Simulation summary

Te4 Zr5 (001) surface (I4/m, tetragonal), 5.7 Å film / HISS / calculated E_gap: 0.0 eV
Fe1 Mg2 O4 (I41/amd, tetragonal), neutral nitrogen interstitial, 28-atom cell / M06-SX / total magnetization of the cell: 19 μB / largest local magnetic moment (spin contribution): 4.210 μB
Ni3 Ru1 Y4 (P4/mmm, tetragonal), neutral ruthenium-on-nickel antisite defect (site 1 of 2), 32-atom cell / DFT (PBEsol) / DOS within ~0.4 eV of EF: 0.561 states/eV per atom
Cl6 Cs2 Rh1 Tl1 (Fm-3m, cubic) / DFT (PBEsol) / calculated widest DOS gap near the Fermi level EF: 1.434 eV / calculated occupied-unoccupied gap: 1.434 eV
Pd1 Zn3 (100) surface (I4/mmm, tetragonal), 3.7 Å film / HSE06 hybrid DFT (remark: doubtful: it includes the strain energy of another functional's geometry) / surface energy: 1.2 J/m²
A15 Mo3Pt (Pm-3n), As substituting for Pt, 25% As / AM05+SOC / DOS within ~0.4 eV of EF: 0.794 states/eV per atom
Ba2 Fe1 O9 Sn2 Sr1 (P3m1, trigonal) / MACE-MPA-0 (machine-learned potential) / arithmetic mean of the Voigt and Reuss shear moduli: 63.24 GPa / isotropic Young's modulus in the Voigt–Reuss–Hill (VRH) scheme: 161.9 GPa / highest Γ-point phonon frequency of the simulation cell: 670.2 cm-1 / Voigt-Reuss-Hill Poisson ratio ν_VRH: 0.280 / longitudinal wave velocity of the polycrystalline aggregate: 5.718 km s⁻¹ / isotropic aggregate VS: 3.159 km s⁻¹
Zn3 Zr1 (0001) surface (P63/mmc, hexagonal), 6.5 Å film / HISS (remark: doubtful: it includes the strain energy of another functional's geometry) / surface energy: 1.6 J/m²
Br1 H3 K2 Pd1 (Amm2, orthorhombic) / HSE06 hybrid DFT / lattice parameter a: 3.960 Å / lattice parameter b: 9.450 Å / unit-cell edge length c: 7.448 Å / D_calc: 3.188 g/cm³ / average nearest-neighbor distance: 2.080 Å / mean Br NN distance: 2.591 Å
Al2 Ru1 (010) surface (Fddd, orthorhombic), 6.0 Å film / HSE06 hybrid DFT / calculated E_gap: 0.0 eV; vs measured: bulk Al2 Ru1 (Fddd): band gap = 0.3 eV (polycrystal, 95% dense, Arrhenius fit of resistivity above 500 K)
fergusonite YNbO4 (C2/c, monoclinic), molybdenum-for-yttrium substitution, 1 in 4 / DFT (PBEsol) (remark: doubtful: differences from other cells or methods may come from unequal k-meshes, smearings or other settings) / largest local magnetic moment (spin contribution): 1.690 μB
La3Co (Pnma), (001) surface, 9.7 Å film / r2SCAN+rVV10 / DOS within ~0.2 eV of EF: 1.325 states/eV per atom
Al1 In2 Sb3 (Cm, monoclinic), tin-for-indium substitution, 1 in 10 / TASK / calculated widest DOS gap near the Fermi level EF: 0.792 eV / calculated occupied-unoccupied gap: 0.000 eV
Mo1 Nb3 S7 Se1 (R3m, rhombohedral), neutral vacancy on the niobium sublattice (site 3 of 3), 36-atom cell / HSE06 hybrid DFT / DOS within ~0.4 eV of EF: 0.402 states/eV per atom
Co1 Ni1 Se8 V4 (P-1, triclinic) / DFT (PBEsol) / V/N: 16 A^3/atom
Cd1 Mg1 S1 Se1 (P4/mmm, tetragonal), gold-for-magnesium substitution, 1 in 8 / HSE06 hybrid DFT / substitution energy E_sub: 4.2 eV
Ge2 O8 Ti1 Zr1 (Cm, monoclinic), neutral vacancy on the oxygen sublattice (site 8 of 8), 36-atom cell / DFT (PBEsol) / average nearest-neighbor outward relaxation at the defect site: 0.039 Å / max. displacement of host atoms: 0.174 Å
La1 O3 V1, slab model of the (100) surface, about 8 Å thick, with Se for the outermost O / r2SCAN meta-GGA / E_vac − E_CBM: 5.3 eV
Br1 Cl4 Cs2 Hf1 I1 (I4mm, tetragonal) / DFT (PBEsol) / bulk modulus B: 11 GPa
Pd1 Sr2 Zn1 (11-20) surface (R3m, rhombohedral), 8.8 Å film / DFT-LDA / DOS within ~0.2 eV of EF: 0.481 states/eV per atom
Mg6 Y2 Zr1 (P6/mmm, hexagonal) / DFT (PBEsol) / lattice parameter a: 8.850 Å / unit-cell edge length c: 3.180 Å
Mg1 S1 Se2 Zn2 (100) surface (I-4m2, tetragonal), 4.0 Å film / r2SCAN+SOC (remark: doubtful: it includes the strain energy of another functional's geometry) / surface energy: 0.4 J/m²
Ba3MgGe2 (Ibam), (010) surface, 7.7 Å film / HSE06 hybrid DFT / E_vac − E_CBM: 1.7 eV
Be2 Mg1 S5 Zn2 (R3m, rhombohedral) / DFT (PBEsol) / calculated E_gap: 2.7 eV